WC gives tetragonal Zr2RuPt3Si4 (P-4m2) a density of states within about 0.2 eV of the Fermi energy of 0.341 states/eV per atom.

OFR2 predicts that tetragonal Cu4Si (I4/m) (uniaxial strain ∥ [110]: +1%, transverse dimensions constant) has a density of states within about 0.2 eV of the Fermi energy of 0.259 states/eV per atom.

HSE06 hybrid DFT predicts that tetragonal Ca2IrZnC (P4/mmm) (at p = 15 GPa) has a density of states within about 0.2 eV of the Fermi energy of 0.336 states/eV per atom.

optB86b-vdW predicts that Ti2Ga (Cmcm) (+4.5% shear strain between [001] and [100]) (remark: doubtful: the average over energy may be far from the value at the Fermi level itself, and can even change the other way) has a density of states within about 0.2 eV of the Fermi energy of 1.048 states/eV per atom.

LDA (VWN) predicts that monoclinic Nb4Ru5Pt (C2/m) has a density of states within about 0.2 eV of the Fermi energy of 0.647 states/eV per atom.

SCAN+rVV10 predicts that cubic NpAl3 (Pm-3m) ([110] axis strained uniaxially by +1.5%) (remark: not the ground state) has a density of states within about 0.2 eV of the Fermi energy of 2.098 states/eV per atom, a mean Fermi speed of 1.239 10⁵ m/s, a degree of spin polarisation around EF of 77.82 %, a maximum local spin moment of 3.821 Bohr magnetons, a strain-induced change in total energy of 2.208 meV per atom and a σ_uniaxial (tensile > 0) of 2.439 GPa. Experimentally, unstrained NpAl3 (Pm-3m) has an ordered moment of 1.3 μB (polycrystal, for Np, neutron diffraction and 237Np Mössbauer spectroscopy).

DFT-LDA gives orthorhombic Zr3TiNb2Ge4 (Amm2) a density of states within about 0.2 eV of the Fermi energy of 0.489 states/eV per atom.

BEEF-vdW predicts that monoclinic Sc3GaO (C2/c) has a density of states within about 0.2 eV of the Fermi energy of 0.491 states/eV per atom.

rMS-RPBEl predicts that tetragonal Rh3Au5 (I-4m2) has a density of states within about 0.2 eV of the Fermi energy of 1.089 states/eV per atom.

GGA-PBEsol gives a freestanding sheet of GeScGaTe4 a density of states within about 0.2 eV of the Fermi energy of 0.402 states/eV per atom.

r2SCAN+rVV10 gives tetragonal HfZrTaO6 (I4mm) a density of states within about 0.2 eV of the Fermi energy of 0.539 states/eV per atom.

MS1 gives cubic MnAl (Pm-3m) ((001) plane strained biaxially by +2.4%, remaining dimensions unchanged) a density of states within about 0.2 eV of the Fermi energy of 0.571 states/eV per atom, a mean Fermi speed of 5.083 10⁵ m/s, a degree of spin polarisation around EF of -21.91 %, a maximum local spin moment of 3.036 Bohr magnetons, a strain-induced change in total energy of 5.492 meV per atom and an average in-plane stress (tensile positive) of -2.776 GPa. Experiment gives unstrained MnAl (τ, P4/mmm) an ordered moment of 1.94 μB (for Mn).

DFT-LDA predicts that trigonal MgCu2F6 (P-31m) has a density of states within about 0.2 eV of the Fermi energy of 0.882 states/eV per atom, a degree of spin polarisation around EF of -99.99 % and a maximum local spin moment of 0.706 Bohr magnetons.

GGA-PBEsol gives tetragonal Cd2ZnS2Se (I4mm) a density of states within about 0.2 eV of the Fermi energy of 0.176 states/eV per atom.

GGA-PBEsol predicts that tetragonal BaZn2Bi2 (I4/mmm) has a density of states within about 0.2 eV of the Fermi energy of 0.257 states/eV per atom.

GGA-PBEsol predicts that tetragonal Zr3Co2Cu (P4/mmm) has a density of states within about 0.2 eV of the Fermi energy of 0.955 states/eV per atom.

r2SCAN meta-GGA gives rhombohedral Ti3MoC3N (R3m) (-0.75% isotropic strain within the (10-10) plane) a density of states within about 0.2 eV of the Fermi energy of 0.360 states/eV per atom, a strain-induced change in total energy of 2.261 meV per atom and an average in-plane stress (tensile positive) of -4.881 GPa.

DFT-LDA predicts that hexagonal TiPdGe (P-62m) ([1-100] axis strained uniaxially by +1%) has a density of states within about 0.2 eV of the Fermi energy of 0.539 states/eV per atom.

rSCAN gives Cu3Sn2Sb (P4/mmm) (remark: doubtful) a density of states within about 0.2 eV of the Fermi energy of 0.391 states/eV per atom.

HISS gives tetragonal BaMgAl3 (I-4m2) a density of states within about 0.2 eV of the Fermi energy of 0.274 states/eV per atom, a Voigt–Reuss–Hill shear modulus of 39.73 GPa, a VRH-averaged elastic modulus E of 93.86 GPa, an elastic stiffness constant C11 of 86.48 GPa, an elastic stiffness constant C12 of 28.47 GPa and an elastic stiffness constant C13 of 29.28 GPa.

WC gives orthorhombic YCo (Cmcm) (uniaxial strain ∥ [100]: -3%, transverse dimensions constant) a density of states within about 0.2 eV of the Fermi energy of 0.845 states/eV per atom, a mean Fermi speed of 1.734 10⁵ m/s, a strain-induced change in total energy of 5.782 meV per atom and a σ_uniaxial (tensile > 0) of -3.356 GPa.

r2SCAN+rVV10 predicts that rhombohedral YAgO3 (R-3c) (lattice parameters set to YCuO3 values) (remark: doubtful) has a density of states within about 0.2 eV of the Fermi energy of 0.113 states/eV per atom.

r2SCAN meta-GGA predicts that tetragonal Ba2LiAg3Sn4 (P-4m2) has a density of states within about 0.2 eV of the Fermi energy of 0.517 states/eV per atom.

AM05 gives cubic WRu2Zn (Fm-3m) a density of states within about 0.2 eV of the Fermi energy of 0.161 states/eV per atom, a mean Fermi speed of 5.069 10⁵ m/s, a Voigt–Reuss–Hill shear modulus of 122.6 GPa, a VRH-averaged elastic modulus E of 322.6 GPa, an elastic stiffness constant C11 of 427.0 GPa and an elastic stiffness constant C12 of 224.1 GPa.